Relaxed structures from a DFT study of interstitial Au in GeO2 (P42/mnm)

They can include metastable forms and reference structures, such as a clean host or a free molecule. Learned potentials proposed many of the starting structures, and made any amorphous part.

A periodic cell (AuGe32O64, charge +3), relaxed in r2SCAN with forces of up to 0.25 eV/Å left:
97
Lattice="0 8.8233 -5.7402 8.8233 0 -5.7402 -8.8233 0 -5.7402" pbc="T T T"
O 0.875 7.965 -15.789
O 1.187 5.818 -14.453
O -1.326 7.449 -14.348
O 0.705 3.473 -12.916
Au 2.224 4.657 -12.92
O -0.907 5.236 -12.917
Ge -2.221 6.591 -12.919
Ge 2.425 7.493 -12.921
O -3.528 7.92 -12.917
O 0.78 7.988 -12.918
O 5.294 7.954 -12.917
O -1.362 3.033 -11.465
O -3.057 5.742 -11.462
O -5.729 7.415 -11.47
O -1.322 7.451 -11.492
Ge -4.374 8.752 -11.471
Ge -0.15 4.411 -11.415
O 1.23 5.786 -11.417
O 3.168 7.448 -11.351
O -0.87 0.844 -10.08
O -3.525 3.504 -10.072
O 0.87 3.537 -10.061
O 3.555 5.186 -10.078
Ge -6.653 6.542 -10.089
Ge -2.161 6.626 -10.056
O 0.875 7.949 -10.056
O -3.481 7.958 -10.054
Ge -2.198 2.166 -10.031
Ge 2.221 2.183 -10.032
O 5.309 3.507 -10.015
O -5.27 5.19 -10.013
O -0.884 5.252 -9.994
Ge 2.185 6.541 -10.011
Ge 6.652 6.623 -10.041
O 5.336 7.963 -10.041
Ge -0.057 0.014 -8.657
Ge -4.199 4.413 -8.658
Ge 8.674 4.429 -8.687
O -5.653 7.439 -8.747
O -3.058 1.314 -8.607
O 1.341 1.313 -8.617
O 5.76 1.357 -8.589
O -1.335 3.031 -8.615
O 3.101 2.987 -8.588
Ge 0.012 4.372 -8.599
Ge 4.423 4.385 -8.598
O 1.353 5.717 -8.588
O 5.761 5.743 -8.63
O -2.976 5.769 -8.629
O 3.095 7.417 -8.627
O -1.311 7.476 -8.608
Ge 0.021 8.786 -8.604
Ge 4.449 8.754 -8.621
O -5.724 3.044 -8.536
O 3.4 0.592 -7.177
O -5.222 0.738 -7.177
O -0.86 0.84 -7.179
Ge -6.541 1.933 -7.165
Ge -2.182 2.157 -7.177
Ge 2.165 2.192 -7.176
Ge 6.645 2.202 -7.178
O -3.496 3.523 -7.177
O 0.861 3.511 -7.179
O 5.296 3.542 -7.174
O -0.844 5.235 -7.18
O 3.559 5.231 -7.177
O -4.893 5.481 -7.175
Ge -2.134 6.616 -7.177
Ge 2.233 6.59 -7.178
O 0.909 7.964 -7.178
O 5.757 1.358 -5.765
O -5.692 2.988 -5.78
O 3.097 2.991 -5.758
Ge 0.008 4.372 -5.761
Ge 4.42 4.39 -5.751
O 1.347 5.716 -5.777
Ge 0.013 8.79 -5.752
Ge -0.054 0.017 -5.702
Ge 4.526 0.021 -5.696
O -7.461 1.315 -5.724
O -3.056 1.312 -5.744
O 1.343 1.314 -5.733
O -1.331 3.025 -5.742
Ge -4.21 4.396 -5.693
O -2.987 5.766 -5.729
O -1.315 7.475 -5.747
O -0.907 5.239 -4.374
O -5.235 0.836 -4.317
O -0.861 0.843 -4.274
O 3.589 0.856 -4.288
Ge -2.193 2.167 -4.321
Ge 2.212 2.192 -4.315
O 0.866 3.54 -4.295
Ge -4.293 0.014 -2.918
O 1.373 1.317 -2.882
O -1.357 3.035 -2.887
O -0.826 0.859 -1.44

A periodic cell (AuGe32O64, charge +2, atomic moments summing to 0.9 μB), relaxed in r2SCAN with forces of up to 0.24 eV/Å left:
97
Lattice="0 8.8233 -5.7402 8.8233 0 -5.7402 -8.8233 0 -5.7402" pbc="T T T"
O 0.878 7.984 -15.79
O 1.199 5.89 -14.376
O -1.323 7.475 -14.348
O 0.62 3.404 -12.916
Au 2.274 4.483 -12.898
O -0.902 5.254 -12.919
Ge -2.212 6.609 -12.918
Ge 2.105 6.927 -12.918
O -3.513 7.926 -12.918
O 5.288 7.935 -12.918
O 0.812 8.1 -12.919
O -1.395 3.034 -11.473
O -3.053 5.749 -11.467
O 1.189 5.899 -11.455
O -5.718 7.424 -11.471
O -1.323 7.473 -11.486
O 3.067 7.469 -11.476
Ge -4.356 8.751 -11.455
Ge 4.438 8.813 -11.491
Ge -0.159 4.392 -11.437
O -0.858 0.856 -10.076
O -3.512 3.521 -10.083
O 0.89 3.57 -10.097
O 3.562 5.217 -10.105
Ge -6.614 6.603 -10.063
Ge -2.164 6.632 -10.054
O 5.299 7.93 -10.076
Ge -2.207 2.159 -10.043
Ge 2.232 2.185 -10.037
O 5.313 3.52 -10.009
O -5.261 5.219 -9.991
O -0.871 5.257 -10.012
Ge 2.209 6.604 -10.032
Ge 6.663 6.633 -10.038
O -3.525 7.931 -10.02
O 0.88 7.986 -10.044
Ge -4.198 4.4 -8.655
Ge 8.672 4.391 -8.658
Ge -0.028 0.045 -8.647
O -3.054 1.313 -8.613
O 1.341 1.363 -8.623
O -5.625 2.913 -8.603
O -1.324 3.038 -8.627
O 3.083 3.048 -8.616
Ge 0.028 4.385 -8.607
Ge 4.416 4.404 -8.605
O -2.948 5.745 -8.63
O 1.365 5.739 -8.613
O 5.769 5.75 -8.628
O 3.106 7.423 -8.624
O -5.756 7.469 -8.62
O -1.307 7.477 -8.61
Ge -4.387 8.814 -8.605
Ge 0.011 8.799 -8.603
Ge 4.468 8.751 -8.643
O -5.21 0.698 -7.179
O 3.535 0.816 -7.178
O -0.866 0.864 -7.177
Ge -6.512 1.89 -7.181
Ge -2.167 2.17 -7.177
Ge 2.219 2.195 -7.178
Ge 6.596 2.17 -7.177
O -3.475 3.51 -7.177
O 0.883 3.533 -7.178
O 5.273 3.539 -7.177
O -0.818 5.252 -7.177
O 3.562 5.254 -7.177
O -4.853 5.443 -7.175
Ge -2.141 6.621 -7.178
Ge 2.226 6.595 -7.177
O 0.91 7.968 -7.177
O -5.62 2.905 -5.752
Ge 0.011 8.799 -5.752
Ge -0.027 0.043 -5.708
O -7.457 1.316 -5.734
O -3.054 1.313 -5.741
O 5.755 1.318 -5.747
O 1.342 1.362 -5.732
O -1.325 3.039 -5.728
O 3.084 3.047 -5.74
Ge -4.189 4.401 -5.697
Ge 0.029 4.384 -5.748
Ge 4.417 4.404 -5.748
O -2.943 5.745 -5.722
O 1.365 5.739 -5.742
O -1.307 7.477 -5.745
O -5.257 0.809 -4.306
O 3.566 0.808 -4.31
O -0.858 0.855 -4.279
Ge -2.205 2.158 -4.311
Ge 2.233 2.185 -4.318
O 0.89 3.567 -4.26
O -0.867 5.258 -4.341
O -3.067 1.318 -2.868
O 1.365 1.317 -2.883
O -1.393 3.033 -2.88
O -0.839 0.854 -1.437

A periodic cell (AuGe78O156, charge +2, atomic moments summing to 0.9 μB), relaxed in r2SCAN:
235
Lattice="0 13.235 2.8701 -13.235 0 2.8701 8.8233 4.4117 11.4803" pbc="T T T"
O -0.855 0.849 1.431
Ge -2.199 2.2 1.438
O -0.782 5.128 1.433
O -5.304 0.892 1.47
Ge -13.201 0.018 2.871
O -11.87 1.342 2.865
O 1.359 1.332 2.876
O -7.48 1.359 2.883
O -3.072 1.36 2.871
O -10.158 3.049 2.872
O -1.33 3.045 2.874
O -5.773 3.067 2.874
Ge 0.065 4.342 2.898
Ge -8.821 4.38 2.874
Ge -4.442 4.388 2.876
O -7.498 5.731 2.879
O -3.068 5.736 2.872
O 1.365 5.734 2.876
O -1.237 7.337 2.852
O -5.843 7.459 2.884
Ge 0.23 8.828 2.906
O -0.856 9.655 4.234
O -9.667 0.855 4.319
Ge -11.002 2.18 4.315
Ge -6.611 2.2 4.319
Ge -2.208 2.203 4.306
Ge 2.223 2.181 4.316
O -12.33 3.511 4.305
O -7.956 3.536 4.313
O 0.881 3.531 4.331
O -3.556 3.554 4.305
O -9.665 5.237 4.314
O -0.859 5.242 4.292
O -5.276 5.271 4.304
Ge -10.977 6.562 4.306
Ge -6.652 6.59 4.326
Ge -2.205 6.612 4.307
Ge 2.241 6.585 4.312
O -7.973 7.959 4.314
O -3.561 8.003 4.25
O 0.9 7.952 4.341
O -9.661 9.689 4.307
Ge -2.227 11.047 4.319
Ge -6.652 11.066 4.319
O -3.565 12.428 4.306
O 0.864 12.367 4.298
O -5.337 9.686 4.351
O -5.755 3.063 5.749
O -1.349 3.061 5.738
O 3.069 3.063 5.745
Ge -4.415 4.41 5.741
Ge -0.01 4.417 5.738
O -3.077 5.774 5.728
O 1.339 5.764 5.732
O -10.158 7.462 5.748
O -5.754 7.461 5.736
O -1.359 7.49 5.72
O 3.075 7.477 5.737
Ge -4.414 8.814 5.748
Ge -0.017 8.846 5.734
O -3.072 10.17 5.732
O 1.344 10.183 5.73
O -5.761 11.901 5.746
O -1.345 11.877 5.731
Ge 0.007 13.231 5.738
O -10.155 3.045 5.754
Ge -8.807 4.378 5.75
O -7.481 5.744 5.758
Ge -8.814 8.825 5.75
O -11.761 10.179 5.763
O -7.492 10.191 5.75
O -10.138 11.919 5.751
Ge -4.414 13.245 5.756
Ge -8.801 13.252 5.752
O 3.523 5.3 7.142
Ge -6.61 2.202 7.182
Ge -2.212 2.203 7.168
O -7.951 3.54 7.19
O -3.552 3.557 7.175
O 0.844 3.576 7.173
O 5.265 3.595 7.184
O -9.668 5.25 7.174
O -5.272 5.265 7.179
O -0.873 5.286 7.159
Ge -6.611 6.618 7.183
Ge -2.215 6.624 7.168
Ge 2.181 6.65 7.16
O -7.952 7.967 7.179
O -3.553 7.966 7.17
O 0.837 7.98 7.16
O -9.66 9.688 7.19
O -5.273 9.682 7.173
O -0.877 9.691 7.161
O 3.554 9.687 7.174
Ge -6.613 11.033 7.182
Ge -2.217 11.035 7.178
Ge 2.203 11.028 7.176
Ge -10.979 11.056 7.197
O -7.951 12.385 7.188
O -3.553 12.379 7.177
O 0.856 12.372 7.175
O -5.269 14.097 7.187
O -0.868 14.083 7.166
O -5.749 3.05 8.624
O -1.341 3.082 8.59
O 3.046 3.089 8.602
Ge -8.815 4.41 8.608
Ge -4.408 4.413 8.613
Ge -0.014 4.447 8.598
Ge 4.332 4.494 8.576
O -7.475 5.765 8.613
O -3.069 5.761 8.604
O 1.327 5.785 8.593
O 5.738 5.779 8.606
O -5.753 7.476 8.614
O -1.359 7.484 8.597
O 3.047 7.496 8.599
Ge -8.81 8.823 8.616
Ge -4.417 8.828 8.607
Ge -0.025 8.829 8.596
Ge 4.403 8.83 8.611
O -7.468 10.174 8.618
O -3.075 10.173 8.608
O 1.331 10.163 8.595
O -10.157 11.899 8.629
O -5.75 11.889 8.617
O -1.355 11.888 8.607
O 3.067 11.874 8.617
Ge -8.802 13.235 8.623
Ge -4.408 13.233 8.618
Ge -0.011 13.236 8.604
Ge 4.419 13.216 8.611
O -7.467 14.578 8.623
O -3.07 14.582 8.61
O 1.331 14.587 8.608
O 0.846 3.59 10.035
O 5.168 3.71 10.046
O -5.27 5.266 10.05
O -0.867 5.291 10.035
O 3.496 5.32 10.044
Ge -6.617 6.622 10.046
Ge -2.214 6.626 10.033
Ge 6.607 6.624 10.044
Ge 2.173 6.651 10.032
O -3.557 7.964 10.038
O 0.84 7.974 10.03
O 5.261 7.97 10.046
O -5.272 9.683 10.048
O -0.873 9.68 10.034
Ge -6.608 11.028 10.048
Ge -2.212 11.031 10.043
Ge 2.167 11.008 10.027
O 0.846 12.374 10.033
O -0.868 14.092 10.043
O 3.493 14.094 10.003
Ge 2.169 15.473 10.035
O -3.55 3.547 10.051
O -7.957 7.977 10.054
O 3.543 9.688 10.05
O -7.949 12.372 10.058
O -3.554 12.379 10.054
O 5.268 12.407 10.104
O -9.668 14.083 10.057
O -5.271 14.095 10.055
Ge 4.211 13.239 11.44
Ge -4.382 4.432 11.477
Ge 0.001 4.449 11.476
Ge 4.331 4.493 11.516
O -3.053 5.758 11.478
O 1.332 5.782 11.477
O 5.735 5.784 11.487
O -5.753 7.466 11.483
O -1.346 7.471 11.469
O 3.042 7.484 11.485
O 7.495 7.45 11.473
Ge -4.412 8.82 11.47
Ge -0.021 8.815 11.468
Ge 4.377 8.802 11.477
O 1.321 10.148 11.47
O 5.757 10.145 11.476
O -7.481 10.184 11.491
O -3.062 10.16 11.478
O -5.756 11.893 11.496
O -1.333 11.872 11.475
O 2.98 11.871 11.468
Ge -4.415 13.247 11.479
Ge -0.004 13.233 11.471
O -7.47 14.572 11.495
O -3.065 14.594 11.489
O 1.335 14.599 11.471
O 5.584 14.739 11.455
O -5.285 5.243 12.915
O -0.848 5.281 12.922
Ge -2.18 6.607 12.91
Ge 2.177 6.634 12.921
O -3.528 7.938 12.886
O 0.848 7.961 12.908
O 5.279 7.985 12.916
O -5.262 9.647 12.921
O -0.856 9.658 12.917
O 3.543 9.687 12.918
Ge 6.721 10.714 12.912
Ge -6.609 11.018 12.91
Ge -2.173 10.994 12.905
Ge 2.151 10.989 12.916
O 4.993 12.273 12.918
O -3.505 12.36 12.878
O 0.851 12.371 12.912
Au 6.665 13.334 12.929
O -0.838 14.101 12.904
O 3.47 14.118 12.916
Ge -6.629 15.45 12.907
Ge -2.16 15.47 12.892
Ge 2.158 15.492 12.914
Ge 6.475 15.783 12.917
O -5.261 14.061 12.981
Ge -4.346 8.753 14.32
O -3.045 10.143 14.345
O -1.333 11.87 14.345
Ge -4.187 13.235 14.313
Ge 0.004 13.234 14.35
O -2.94 14.589 14.327
O -1.318 16.335 14.339
O -5.647 11.748 14.363
Ge 4.207 13.243 14.394
O 1.336 14.603 14.356
O 5.571 14.751 14.384
O -5.775 16.316 14.353
O 3.045 16.327 14.357
O 7.458 16.319 14.351
O -3.47 12.33 15.785
O -4.851 14.26 15.785
Ge -2.136 15.484 15.785
O -3.54 16.779 15.784
O 0.859 16.819 15.784

A periodic cell (AuGe32O64, charge +2, atomic moments summing to 0.9 μB), relaxed in r2SCAN:
97
Lattice="0 8.8233 -5.7402 8.8233 0 -5.7402 -8.8233 0 -5.7402" pbc="T T T"
O 0.837 7.923 -15.807
O -1.343 7.433 -14.38
Ge -4.336 8.771 -14.354
Ge -0.002 8.787 -14.384
Ge -2.211 6.596 -12.966
O 0.801 7.824 -12.984
O 5.278 7.917 -12.953
O 0.877 3.554 -12.94
O -0.878 5.258 -12.897
Ge 2.228 6.577 -12.936
O -3.544 7.917 -12.921
Ge -0.095 8.698 -11.581
O -1.325 3.037 -11.503
Ge 0.026 4.375 -11.489
O 1.378 5.718 -11.502
O -3.061 5.758 -11.491
O -5.738 7.414 -11.485
O -1.384 7.419 -11.505
O 3.047 7.494 -11.492
Ge -4.396 8.8 -11.492
Ge 4.488 8.771 -11.518
O 1.348 1.307 -11.449
O -0.862 0.812 -10.067
Ge -2.174 2.163 -10.067
Ge 2.215 2.169 -10.067
O -3.537 3.533 -10.067
O 0.882 3.531 -10.066
O 5.301 3.523 -10.068
O -5.375 5.048 -10.067
O -0.848 5.248 -10.067
O 3.583 5.255 -10.067
Ge -6.67 6.65 -10.067
Ge -2.194 6.582 -10.067
Ge 2.233 6.561 -10.066
Ge 6.62 6.588 -10.067
O -3.542 7.923 -10.066
O 0.808 7.879 -10.067
O 5.304 7.89 -10.066
O 1.347 1.306 -8.685
O 3.09 3.044 -8.662
Ge 4.436 4.388 -8.655
O -3.035 1.33 -8.621
O -1.325 3.037 -8.631
Ge 0.024 4.377 -8.643
Ge 8.742 4.439 -8.583
O -7.445 5.679 -8.646
O 1.377 5.719 -8.632
O 5.774 5.718 -8.633
O -3.061 5.757 -8.642
O -5.738 7.414 -8.649
O -1.385 7.42 -8.628
O 3.047 7.495 -8.64
Ge -0.093 8.697 -8.552
Ge -4.397 8.801 -8.64
O -5.649 3.097 -8.47
Ge -4.244 4.4 -8.541
Ge 2.223 2.175 -7.293
O 5.349 3.529 -7.253
O -5.231 0.837 -7.187
O -0.933 0.754 -7.238
O 3.59 0.836 -7.204
Ge -2.172 2.158 -7.195
Ge 6.652 2.159 -7.2
O 0.877 3.557 -7.194
O -5.206 5.272 -7.178
O -0.878 5.26 -7.235
O 3.616 5.271 -7.216
Ge -2.212 6.597 -7.167
Ge 2.227 6.577 -7.197
Ge -6.599 2.174 -7.102
O -3.475 3.529 -7.14
O 0.799 7.822 -7.147
O 1.22 1.216 -6.163
O 3.175 3.095 -5.923
Ge 4.579 4.401 -5.853
O -3.029 1.303 -5.753
O 5.789 1.33 -5.773
O -1.304 3.011 -5.761
Ge -0.081 4.439 -5.809
O -3.049 5.718 -5.76
O -1.345 7.435 -5.753
O -5.734 3.046 -5.732
Ge -4.388 4.389 -5.739
O 1.379 5.678 -5.746
Ge -0.003 8.788 -5.75
O -5.255 0.824 -4.327
O -0.802 0.814 -4.326
O 3.831 0.887 -4.326
Au 1.83 1.139 -4.328
Ge -2.189 2.168 -4.327
Ge 2.486 3.407 -4.327
O 0.751 3.597 -4.326
O -0.887 5.256 -4.326
O -3.03 1.303 -2.9
O -1.304 3.01 -2.893
O 1.227 1.208 -2.49
O -0.93 0.756 -1.416

A periodic cell (AuGe32O64, charge +5), relaxed in HSE06 with forces of up to 0.17 eV/Å left:
97
Lattice="0 8.8233 -5.7402 8.8233 0 -5.7402 -8.8233 0 -5.7402" pbc="T T T"
O 0.994 8.085 -15.958
O -1.292 7.454 -14.385
O 1.304 5.798 -14.345
Ge -2.164 6.484 -12.993
O -3.519 7.918 -13.003
O 0.841 3.643 -12.935
O -0.838 5.282 -12.908
Ge 2.205 6.646 -12.911
O 0.835 8.013 -12.916
O 5.254 7.982 -12.933
O 1.242 1.585 -11.481
O -1.332 3.042 -11.481
O 3.035 3.158 -11.481
Ge -0.006 4.434 -11.481
Ge 4.387 4.485 -11.481
O -3.036 5.768 -11.481
O 1.327 5.809 -11.481
O 5.726 5.789 -11.481
O -5.601 7.179 -11.48
O 3.047 7.495 -11.481
O -1.516 7.618 -11.481
Ge -3.083 8.611 -11.481
Ge 4.398 8.822 -11.48
Ge 8.47 8.817 -11.481
O 5.259 3.592 -10.066
O -0.838 5.283 -10.053
Ge 2.205 6.646 -10.051
O -0.906 0.844 -10.01
Ge -2.255 2.229 -10.045
Ge 2.189 2.445 -9.982
O -3.526 3.563 -10.036
O 0.84 3.643 -10.026
O -5.222 5.188 -10.04
O 3.539 5.289 -10.021
Ge -6.56 6.377 -10.008
Ge -2.164 6.484 -9.969
Ge 6.569 6.607 -10.042
O -3.52 7.918 -9.959
O 0.835 8.013 -10.045
O 5.254 7.982 -10.028
O 5.713 1.385 -8.658
O -5.785 7.466 -8.665
Ge 4.364 0.013 -8.6
Ge -0.022 0.086 -8.555
O -3.111 1.385 -8.563
O 1.309 1.423 -8.617
O -5.729 3.086 -8.643
O -1.342 3.076 -8.639
O 3.093 3.087 -8.578
O 7.481 3.076 -8.583
Ge -4.386 4.401 -8.588
Ge -0.021 4.434 -8.576
Ge 4.437 4.401 -8.633
O -3.063 5.74 -8.591
O 5.761 5.74 -8.631
O 1.305 5.798 -8.616
O -1.292 7.454 -8.577
O 3.038 7.466 -8.556
O 3.526 0.855 -7.185
Ge 2.21 2.229 -7.168
Ge 6.569 2.229 -7.176
Ge -2.19 2.337 -7.209
Ge -6.634 2.444 -7.24
O -3.564 3.592 -7.156
O 0.863 3.585 -7.178
O 5.298 3.562 -7.185
O 3.603 5.188 -7.182
O -5.285 5.289 -7.2
O -0.881 5.274 -7.169
Ge 2.264 6.377 -7.213
Ge -2.254 6.607 -7.18
O -5.392 0.924 -7.131
O -0.912 0.879 -7.141
O 0.993 8.085 -7.004
Au -6.467 0.039 -5.742
Ge 0.095 0.106 -5.74
O 5.768 1.337 -5.74
O 1.353 1.406 -5.74
O -3.069 1.488 -5.74
O -1.344 3.099 -5.741
O 3.086 3.052 -5.741
Ge 4.46 4.346 -5.74
Ge -0.02 4.413 -5.74
O 1.337 5.726 -5.741
O -1.4 7.423 -5.741
O -5.392 0.923 -4.351
O -0.912 0.879 -4.34
O 3.526 0.855 -4.296
Ge 2.21 2.229 -4.313
Ge -2.19 2.337 -4.272
O 0.864 3.585 -4.303
O -0.881 5.274 -4.313
Ge 4.364 0.014 -2.881
Ge -0.022 0.086 -2.926
O 1.309 1.423 -2.864
Ge -0.021 4.434 -2.906
O -0.906 0.844 -1.472

A periodic cell (AuGe32O64, charge +4, net moment 1 μB), relaxed in HSE06 with forces of up to 0.13 eV/Å left:
97
Lattice="0 8.8233 -5.7402 8.8233 0 -5.7402 -8.8233 0 -5.7402" pbc="T T T"
O 0.857 7.933 -15.762
O -1.342 7.445 -14.343
O 0.662 3.47 -12.916
Au 2.206 4.6 -12.92
O -0.919 5.234 -12.918
Ge -2.233 6.577 -12.919
O -3.54 7.911 -12.917
Ge 2.465 7.88 -12.921
O 0.765 7.96 -12.919
O 5.3 7.972 -12.916
O -1.391 3.03 -11.463
O -3.05 5.733 -11.459
O 1.296 5.663 -11.479
O -5.742 7.42 -11.465
O -1.338 7.447 -11.499
Ge -4.371 8.742 -11.473
Ge -0.179 4.386 -11.421
O 3.152 7.478 -11.387
O -0.854 0.844 -10.078
O -3.546 3.498 -10.052
O 0.827 3.501 -10.052
O 3.589 5.205 -10.094
Ge -6.636 6.537 -10.064
Ge -2.153 6.618 -10.067
O -3.484 7.941 -10.065
O 0.861 7.919 -10.083
Ge -2.194 2.168 -10.016
Ge 2.199 2.18 -10.022
O 5.291 3.501 -10.03
O -5.237 5.212 -9.998
O -0.862 5.262 -10.011
Ge 2.204 6.533 -10.042
Ge 6.659 6.616 -10.033
O 5.33 7.949 -10.03
Ge -0.083 0.007 -8.656
Ge 8.64 4.401 -8.682
O -7.591 5.705 -8.685
O -5.671 7.465 -8.707
O -3.042 1.304 -8.606
O 1.363 1.29 -8.595
O 5.778 1.351 -8.599
O -1.343 3.036 -8.612
O 3.073 3.007 -8.599
Ge -4.156 4.443 -8.645
Ge 0.011 4.382 -8.609
Ge 4.422 4.39 -8.603
O 1.372 5.711 -8.615
O 5.769 5.736 -8.634
O -2.953 5.783 -8.622
O 3.083 7.421 -8.636
O -1.315 7.478 -8.618
Ge 4.45 8.745 -8.618
Ge 0.022 8.766 -8.609
O -5.82 3.14 -8.46
O 3.438 0.649 -7.175
O -5.197 0.749 -7.178
O -0.859 0.837 -7.179
Ge -6.544 1.873 -7.154
Ge -2.18 2.156 -7.177
Ge 6.641 2.191 -7.178
Ge 2.136 2.265 -7.177
O -3.486 3.513 -7.177
O 0.84 3.533 -7.18
O 5.27 3.524 -7.173
O 3.565 5.228 -7.177
O -0.825 5.252 -7.183
O -4.913 5.412 -7.17
Ge -2.112 6.632 -7.177
Ge 2.235 6.583 -7.182
O 0.899 7.952 -7.18
O 1.36 1.289 -5.76
O 5.774 1.356 -5.754
O -5.77 3.033 -5.81
Ge 0.006 4.385 -5.755
O 1.366 5.712 -5.758
Ge -0.082 0.006 -5.705
Ge 4.574 0.023 -5.666
O -7.446 1.282 -5.715
O -3.039 1.302 -5.744
O -1.339 3.03 -5.745
O 3.064 3.012 -5.743
Ge -4.165 4.422 -5.702
Ge 4.419 4.395 -5.745
O -2.963 5.78 -5.736
O -1.319 7.477 -5.738
Ge 0.015 8.769 -5.748
O -0.887 5.249 -4.36
O -5.211 0.849 -4.323
O -0.841 0.844 -4.276
O 3.609 0.879 -4.275
Ge -2.189 2.167 -4.336
Ge 2.175 2.184 -4.332
O 0.822 3.502 -4.306
Ge -4.241 0.011 -2.947
O 1.397 1.296 -2.885
O -1.385 3.03 -2.889
O -0.815 0.85 -1.44

A periodic cell (AuGe32O64, charge +3), relaxed in HSE06 with forces of up to 0.35 eV/Å left:
97
Lattice="0 8.8233 -5.7402 8.8233 0 -5.7402 -8.8233 0 -5.7402" pbc="T T T"
O 0.83 8.034 -15.757
O 1.128 5.84 -14.329
O -1.375 7.45 -14.329
Ge -0.064 8.819 -14.329
O 0.851 3.589 -12.885
O -0.952 5.209 -12.872
Ge -2.256 6.596 -12.9
O -3.594 7.961 -12.879
O 0.83 8.035 -12.9
O 5.232 7.971 -12.894
Ge 1.981 6.655 -12.796
O 3.28 5.221 -12.478
O -1.352 2.966 -11.462
Ge -0.081 4.359 -11.459
O 5.729 5.788 -11.489
O -5.853 7.482 -11.47
O -1.332 7.471 -11.484
Ge -4.497 8.791 -11.464
Ge 4.326 8.791 -11.453
O 1.3 1.37 -11.449
Ge 4.42 4.381 -11.395
O -3.094 5.788 -11.429
O 1.129 5.841 -11.369
O 2.97 7.483 -11.448
O 7.491 7.471 -11.434
O -5.544 5.222 -10.441
Ge -2.26 2.007 -10.107
Ge -6.842 6.654 -10.122
Ge -2.192 6.761 -10.069
O -0.9 0.812 -10.034
Ge 2.197 2.168 -10.014
O -3.431 3.54 -10.041
O 0.849 3.574 -10.031
O 5.273 3.562 -10.004
O 3.505 5.244 -9.989
Ge 2.19 6.629 -10.016
Ge 6.567 6.596 -10.018
O -3.591 7.971 -10.024
O 0.847 8.006 -10.01
O 5.23 7.961 -10.039
O -1.04 5.145 -9.915
Ge 4.43 0.014 -8.589
O -3.091 1.298 -8.589
O 1.268 1.371 -8.589
O 5.719 1.358 -8.589
O -5.766 3.002 -8.587
O -1.391 2.993 -8.589
O 3.047 3.014 -8.589
O 7.461 3.025 -8.589
Ge -2.656 4.259 -8.589
Ge 0.17 4.446 -8.589
Ge 4.366 4.418 -8.589
Ge 8.741 4.389 -8.589
Au -5.391 4.936 -8.594
O 1.306 5.823 -8.589
O 5.714 5.767 -8.589
O -3.107 5.932 -8.589
O -5.713 7.118 -8.588
O -1.34 7.504 -8.589
O 3.037 7.458 -8.589
Ge 4.361 8.791 -8.589
O -1.042 5.144 -7.264
O 3.464 0.744 -7.193
O -5.313 0.831 -7.16
Ge 2.196 2.168 -7.164
Ge 6.598 2.193 -7.171
O 5.272 3.562 -7.173
O 3.505 5.243 -7.189
Ge 2.19 6.629 -7.161
O 0.847 8.006 -7.168
O -0.9 0.812 -7.144
Ge -2.261 2.007 -7.07
Ge -6.651 2.193 -7.135
O -3.431 3.54 -7.136
O 0.848 3.574 -7.146
Ge -2.192 6.761 -7.11
Ge 8.816 0.025 -5.755
O 5.679 1.312 -5.776
Ge 4.419 4.381 -5.782
O 1.129 5.841 -5.808
Ge -0.007 0.026 -5.683
O -3.145 1.312 -5.662
O 1.3 1.371 -5.728
O -5.713 2.957 -5.695
O -1.352 2.966 -5.716
O 3.11 2.957 -5.743
Ge -0.081 4.359 -5.718
O -0.902 0.839 -4.277
O 3.511 0.832 -4.277
Ge -2.225 2.193 -4.266
Ge 2.173 2.193 -4.302
O 0.851 3.589 -4.292
O -0.952 5.21 -4.307
O -5.359 0.744 -4.244
Ge 0.007 0.034 -2.849
O 1.312 1.381 -2.849
O -0.902 0.839 -1.42
